Calculated properties

With HSE06@PBE, we obtain for YTaBr$_{2}$Cl$_{6}$ (P1, #1) (under uniaxial strain of +1% in the [001] direction, other dimensions fixed) a theoretical smallest direct gap of 3.087 eV. Calculations on Sr$_{3}$Mn$_{2}$O$_{8}$ (R$\bar{3}$m, #166) with HSE06 yield a net moment of 0.3 μB per atom. Calculations on NbSi5C6 (P3m1) with WC yield a theoretical band gap of 0.0 eV. With LDA, we obtain for SiGe$_{2}$N$_{4}$ (P2$_{1}$/m, #11) (+1.5% equibiaxial strain in (001)) a theoretical band gap of 2.7 eV. With WC, we obtain for AgAl3 (P4/mmm) (on the lattice of CuAl3) a density of states within about 0.2 eV of the Fermi level of 0.310 states/eV per atom and a mean Fermi velocity of 10.86 10⁵ m/s. Calculations on GaBO$_{2}$Te (Cc, #9) with PBEsol yield an energy of formation of -1.2 eV per atom. With MACE-MPA-0 (machine-learned potential), we obtain for K$_{2}$OsCl$_{4}$Br$_{2}$ (Imm2, #44) (external pressure of 0.5 GPa) a volume of 29 Å³ per atom. With GFN1-xTB (tight binding), we obtain for Ga$_{2}$Al$_{2}$As$_{3}$Bi (Pm, #6) a volume of 26 Å³ per atom. Calculations on W$_{3}$Ru$_{2}$Al$_{3}$ (Pmm2, #25) with PBEsol yield a density of states within about 0.2 eV of the Fermi level of 0.466 states/eV per atom. Calculations on Pt$_{3}$Cu$_{3}$Al$_{2}$ (R$\bar{3}$m, #166) with PET-OMat-S (machine-learned potential) yield a volume of 14 Å³ per atom. Calculations on Li$_{5}$TaO$_{5}$ (C2/m, #12) with PBE yield an energy of formation of -2.4 eV per atom. With PBE, we obtain for NiAs-type chromium arsenide a net moment of 1.1 μB per atom. Experimentally, CrAs (zincblende, F-43m) has a saturation moment per atom of 1.5 μB (film, 300 K, epitaxial on GaAs(001), field in plane, SQUID magnetometry). Calculations on Ge$_{6}$O (P$\bar{3}$1m, #162) with PBE+SOC (remark: doubtful: the k-mesh, or the interpolation on it, may be too coarse) yield a density of states within about 0.2 eV of the Fermi level of 0.492 states/eV per atom. With LAK, we obtain for cubic perovskite strontium hafnate a theoretical smallest direct gap of 4.867 eV. In the lab, SrHfO3 (Pnma) shows a band gap of 6.1 eV (film, spectroscopic ellipsometry). Calculations on beta-mercury sulfide with HSE06 yield a theoretical band gap of 0.2 eV. When HgS (F-43m) is measured, the optical gap is 0.54 eV (film, absorption edge from transmission and reflection). Calculations on α-tungsten with PBE yield a density of 18.88 g/cm³, a mean distance to the nearest neighbour of 2.759 Å, a lattice constant a of 3.186 Å and a mean distance from the W site to its 8 nearest neighbours of 2.759 Å. As measured, it has a density of 19.3 g/cm³ (bulk) and a = 3.16 Å (powder, Debye-Scherrer X-ray diffraction). Calculations on BaTaAsO2 (P4/mmm) with r²SCAN yield a volume of 18 Å³ per atom. With HSE06+D3(BJ)-ATM, we obtain for ScInCd$_{2}$Al$_{2}$O$_{8}$ (Pm, #6) (external pressure of 12 GPa) a theoretical band gap of 2.9 eV. With PBE, we obtain for an isolated sheet of AsSbSe$_{2}$Te (remark: doubtful) an electron affinity of 4.8 eV. With SCAN, we obtain for L11 PtCu (R-3m) (remark: doubtful) a density of states within about 0.2 eV of the Fermi level of 0.388 states/eV per atom. Calculations on rock-salt TaC (Fm-3m) (+1.5% uniaxial strain along [001]) with PBEsol yield a density of states within about 0.2 eV of the Fermi level of 0.317 states/eV per atom, a mean Fermi velocity of 9.480 10⁵ m/s, an energy relative to the unstrained cell of 5.849 meV/atom and a uniaxial stress, positive in tension of 11.11 GPa. With PBEsol, we obtain for calcium bromide chloride (P2/m, #10) (-1.2% equibiaxial strain in (001)) a static permittivity of 7. With PBE, we obtain for AgSn2 (Fm-3m) an energy of formation of 0.1 eV per atom. With LDA, we obtain for Sc$_{2}$InGaO$_{6}$ (R3, #146) (+1% equibiaxial strain in (0001)) a volume of 11 Å³ per atom.